SCAN gives zircon-type terbium vanadate a mean atomic volume of 13.3 Å^3/atom. As measured, it has a volume of 13.58 Å³/atom (diffraction).
PBE0 predicts that ZnB12O14(OH)10 (P21/c) has a mean atomic volume of 9.1 Å^3/atom. Measurements on it find a volume of 8.94 Å³/atom (296 K, diffraction).